Calculated properties

* Ca2AlSbO6 (R-3, no. 148): hybrid DFT (HSE06) calculated band gap Eg 5.08 eV
* Co3Sn4 (C2/m), (001) surface: DFT (r2SCAN) electron work function 4.08 eV
* Li12Ag12Cu10Se3I32 (P2): r2SCAN+rVV10 density ρ 4.64 g/cm3, formation energy ΔEcp relative to the most competing phases 87 meV atom⁻¹, cohesive energy Ec 2.77 eV per atom, total DOS at the Fermi energy 0.11 per eV per atom
* Cu3Ga4Se8(001) (I-4m2, no. 119): RPBE (remark: relaxed again to a volume 10% larger than its try's) energy of hydrogen adsorption with the revised Perdew–Burke–Ernzerhof (RPBE) functional -0.47 eV
* CdSnP2 chalcopyrite: r2SCAN+rVV10 ionisation energy of a hydrogen-like donor 5.9 meV, effective donor Bohr radius aD 92.4 Å, static relative permittivity εr screening a point charge 13.2
* Se16O31 (C2): G0W0 with the Bethe-Salpeter equation (from r2SCAN) calculated optical gap E_opt from G_0W_0 plus the Bethe-Salpeter equation 3.09 eV, calculated Eb of the optical-gap exciton 0.49 eV
* GeSiSe3 (C2/m), (001) surface: r2SCAN+D4 E_vac − E_VBM 5.20 eV
* ordered Hg0.5Cd0.5O (R-3m, no. 166): hybrid DFT (HSE06) calculated Eg^dir 2.02 eV, density ρ 8.61 g/cm3, formation energy ΔEcp relative to the most competing phases -26 meV atom⁻¹
* WOsIr2 (Cmcm, no. 63): DFT (r2SCAN) shear modulus of elasticity 238 GPa, elastic modulus 594 GPa
* LuCu3O6(001) (C2/m, no. 12): r2SCAN+U+rVV10 specific surface energy 0.32 J/m^2
* Ni2Hf3S6 (P31m, no. 157): DFT (r2SCAN) volume 18.1 Å³/atom
* CaY2ScAl3HfO12 (Ibca, no. 73): PBEsol ΔSCF, scaled to measurement estimated E_abs (Ce³⁺, lowest 4f→5d) 2.91 eV